DFT results

HSE06, changed by as much as spin-orbit coupling changes PBE's run on KY2CuS4 [Cmcm, orthorhombic], gap: HSE06, wavelength: 589, thickness: 500 finished: calculated band gap in the presence of spin-orbit coupling = 1.94 eV
r2SCAN linear response, mean field run on BaSrTc2O6 [Fm-3m, cubic], transition: Néel finished: mean-field T_N from linear-response exchange constants = 1192 K
r2SCAN with spin-orbit coupling run on Fr2SeBr6 [Fm-3m, cubic] finished: r²SCAN valence-band split-off gap Δ_so = 0.250 eV, VB-edge spin splitting Δ_v from r2SCAN = 0.000 meV, Rashba spin-orbit coupling strength at the top of the valence band in r2SCAN = 0.00 eV Å, spin splitting at the bottom of the conduction band with the r2SCAN meta-GGA = 0.000 meV, Rashba parameter at the conduction band minimum (r2SCAN) = 0.00 eV Å
PBEsol run on KRh4Zn2P2 [P4/mmm, tetragonal], compare: mixture finished: V_0 (PBEsol) = 16.57 Å3/atom, E_f (PBEsol) = -0.564 eV atom⁻¹
r²SCAN run on Mn5Al8 [I4/mmm, tetragonal] finished: total magnetic moment per atom = 0.43 μB/atom
r²SCAN run on Mn2V3O8 [R-3m, rhombohedral] finished: calculated direct gap E_g^dir = 0.63 eV
PBE run on Na3VCl6 [P21/c] finished: mass per unit volume = 2.35 g/cc, energy above the lowest-energy combination of other phases = 21 meV atom⁻¹, E_coh = 3.33 eV atom⁻¹
r²SCAN run on FePt(CN)2 [R-3m, rhombohedral] finished: cell volume per atom = 11.5 Å3/atom
r²SCAN run on LiPtCrO4 [Imma, orthorhombic] finished: heat of formation = -1.69 eV atom⁻¹
r²SCAN run on V3Al [Pm-3m, cubic] finished: largest site-resolved magnetic moment = 0.37 Bohr magnetons, saturation magnetic polarisation J_s = 0.27 T, magnitude of the spin polarization at the Fermi level = 34 %, energy of the lowest non-ferromagnetic order relative to the ferromagnetic state = 9 meV per magnetic atom
HSE06 run on LuAgOTe [P4/nmm, tetragonal] finished: calculated E_gap = 1.89 eV
r2SCAN+rVV10 run on SrSn2As2 [R-3m, rhombohedral] finished: cell volume per atom = 27.5 Å3/atom; vs experiment: volume 27.27 Å³/atom (diffraction)
r²SCAN run on Rb3Sb2Br9 [P-3m1, trigonal] finished: cell volume per atom = 37.2 Å3/atom; vs experiment: volume 37.89 Å³/atom (diffraction)
r2SCAN+rVV10 run on CsAg2I3 [P-4m2, tetragonal] finished: heat of formation = -0.77 eV atom⁻¹
r2SCANh run on LiBeB3N4 [R3m, rhombohedral] finished: calculated direct gap E_g^dir = 5.07 eV, mass per unit volume = 2.19 g/cc
r²SCAN run on Cr5Te8 [P2/m, monoclinic] finished: cell volume per atom = 26.6 Å3/atom